TiTa (P2_1/m) was studied in r2SCAN, where its mean ε2 of the transitions between bands from 800 to 2500 nm equals 57.2, its mean absorption of a small sphere in water from 700 to 1350 nm equals 4.33 μm² per μm³ and its mean absorption of a small sphere in water from 400 to 700 nm equals 15.0 μm² per μm³.
BaPdGe (P213) was studied in PBEsol, where its resistivity at 300 K of a square wire 8 nm wide equals 103.4 μΩ cm.
Within r2SCAN, Mn3SiC (Cmcm) is found to have a volume of 11 Å³/atom.
Within r2SCAN, the Sc5Si2Sb2 (100) surface (Cmce) is found to have a surface energy of 0.7 J/m2.
Within r2SCAN, RuZn (P4/nmm) is found to have a root-mean-square Fermi velocity of 3.99 10⁵ m/s, a plasma frequency along a of 3.45 eV, a plasma frequency along b of 3.45 eV and a plasma frequency along c of 3.25 eV.
Within AMSET without the carriers' screening of phonons (r2SCAN's bands fitted to HSE06's, with spin-orbit coupling), Cd2BeTe3 (Cc) is found to have a Seebeck coefficient with 10¹⁹ electrons per cm³ at 900 K by AMSET of -214 μV/K, a rate at which polar phonons scatter electrons in the pure crystal at 900 K of 81.5 per ps and a share of polar phonons in the pure crystal's scattering of electrons at 900 K of 93 %.
Within r2SCAN+U with independent particles and HSE06's gap, at long wavelengths, CoTi2O5 (Cmcm) (gap: HSE06, wavelength: 589, thickness: 500) is found to have a long-wave refractive index by independent particles of 2.21 and a long-wave birefringence by independent particles of 0.116.
Ba5In4Te4S7 (Imm2) was studied in HSE06, where its calculated least direct gap equals 2.04 eV. When it is measured, the band gap is 2.13 eV (optical absorption edge).
Pd3Ag8 (C2/m) was studied in Meep, on r2SCAN, where its wire grid's extinction ratio at 365 nm equals 18.8 dB and its wire grid's transmittance at 365 nm equals 63 %.
Sr2Ag5ScS6 (C2/m) was studied in r2SCAN, where its formation energy equals -1.2 eV/atom.
Sc4AsTe3 (P6_3/mmc) was studied in r2SCAN, where its bulk modulus equals 73 GPa.
the ScZr2N2 (001) surface (Immm) was studied in r2SCAN, where its work function equals 2.7 eV.
gamma-In2Se3 (P61) was studied in HSE06, where its calculated least direct gap equals 1.95 eV and its calculated band gap with spin-orbit coupling equals 1.86 eV. Measurements on it find a band gap of 1.81 eV (γ).
La3Ga5O12 (Ia-3d) was studied in a photodiode's simulation (drift-diffusion, with HSE06's gap and AMSET on r2SCAN's bands), where its photodiode bandwidth equals 6.74 GHz, its bandwidth-efficiency product equals 6.74 GHz, its saturation current density equals 748.7 A/cm² and its quantum efficiency at 193 nm equals 100 %.
m-ZrO2 was studied in r2SCAN, where its calculated least direct gap equals 4.20 eV. Experimentally, it has a smallest direct gap of 5.3 eV (monoclinic, electron energy loss spectroscopy).
Within AMSET (on HSE06's bands), Pb2YSbO6 (C2/c) is found to have a mobility of electrons in the photodiode of 33.4 cm²/(V s) and a mobility of holes in the photodiode of 8.6 cm²/(V s).
Within r2SCAN+rVV10, MgTi2O4 (Cmcm) is found to have a shear modulus of 104 GPa and a Young's modulus of 267 GPa.
Within the Boltzmann equation for a metal (on r2SCAN's electron-phonon coupling, with PBEsol's spin-orbit correction), Zr5GaSn3 (P6_3/mcm) is found to have a mean free path of electrons at 300 K in r2SCAN, with any correction for spin-orbit coupling of 3.6 nm, a phonon-limited resistivity at 300 K in r2SCAN, with any correction for spin-orbit coupling of 68.90 μΩ cm, a resistivity at 300 K of a square wire 8 nm wide in r2SCAN, with any correction for spin-orbit coupling of 44.0 μΩ cm, a Drude lifetime of the electrons at 300 K of 9.6 fs, a ratio of the highest to the lowest resistivity by direction in r2SCAN, with any correction for spin-orbit coupling of 3.34 and a phonon-limited resistivity at 300 K along the best direction in r2SCAN, with any correction for spin-orbit coupling of 36.73 μΩ cm.
Within HSE06, CuHg2InSe4 (Cm) is found to have a free path beyond which half of the heat is carried at 300 K by the Boltzmann equation in HSE06 of 19.2 nm and a share of the heat-carrying phonons' scattering that is by four-phonon collisions at 300 K by the Boltzmann equation in HSE06 of 33.7 %.
Zr2Al4C5 (R-3m) was studied in r2SCAN, quasi-harmonic to first order, where its mean linear thermal expansion at 300 K by r2SCAN equals 5.9 10⁻⁶/K, its mean linear thermal expansion from 300 to 1000 K by r2SCAN equals 7.49 10⁻⁶/K, its mean Grüneisen parameter at 300 K by r2SCAN equals 1.39 and its thermal pressure coefficient at 300 K by r2SCAN equals 3.36 MPa/K.
1T-TiTe2 (P-3m1) was studied in the Boltzmann equation for a metal (r2SCAN, scaled by Ziman's formula, with PBEsol's spin-orbit correction), where its phonon-limited resistivity at 77 K by Ziman's formula in r2SCAN, with any correction for spin-orbit coupling equals 17.54 μΩ cm.
Within r2SCAN, the SrCu4Si3 (102) surface (P4/mmm) is found to have a work function of 3.8 eV.
Sc6NiTe2 (P-62m) was studied in r2SCAN, where its calculated band gap equals 0.0 eV. Experiment gives it a band gap of 0 eV (a metal, no gap).
Within phonons at Γ and the response to a field (r2SCAN+rVV10), Ga4Se3S (P6_3mc) (temperature: 900, carriers: electrons, doping: 19) is found to have a static permittivity, as AMSET was given it of 8.7 and a polar phonon's effective energy of 34 meV.
Within r2SCAN+rVV10, epsilon-In2S3 is found to have a lattice thermal conductivity in its best direction at 300 K by the Boltzmann equation in r2SCAN of 4.73 W/(m K).
Within the Boltzmann equation for a metal (on r2SCAN's electron-phonon coupling, with PBEsol's spin-orbit correction), HfB12 (Fm-3m) is found to have a mean free path of electrons at 300 K in r2SCAN, with any correction for spin-orbit coupling of 4.6 nm, a phonon-limited resistivity at 300 K in r2SCAN, with any correction for spin-orbit coupling of 28.67 μΩ cm, a resistivity at 300 K of a square wire 8 nm wide in r2SCAN, with any correction for spin-orbit coupling of 37.5 μΩ cm, a Drude lifetime of the electrons at 300 K in r2SCAN, with any correction for spin-orbit coupling of 3.8 fs, a ratio of the highest to the lowest resistivity by direction in r2SCAN, with any correction for spin-orbit coupling of 1.00 and a phonon-limited resistivity at 300 K along the best direction in r2SCAN, with any correction for spin-orbit coupling of 28.67 μΩ cm.
CuHg2AlSe4 (I-4) was studied in r2SCAN+rVV10, where its calculated least direct gap equals 0.15 eV.
Bi2OF4 (C2/c) was studied in r2SCAN+rVV10, where its volume equals 14 Å³/atom.
NbAl3 (Pm-3m) was studied in r2SCAN+rVV10, where its net magnetic moment equals 0.0 μB/atom.
the chalcopyrite ZnSiP2 (110) surface (I-42d) was studied in r2SCAN+rVV10, where its ionization energy equals 5.8 eV.
Mn2TiO4 (Imma) was studied in HSE06, on the structure from r2SCAN+U, where its electronic permittivity equals 4.73.
Within HSE06, CsCdAsO4 (P2_1/m) is found to have a calculated band gap of 4.4 eV.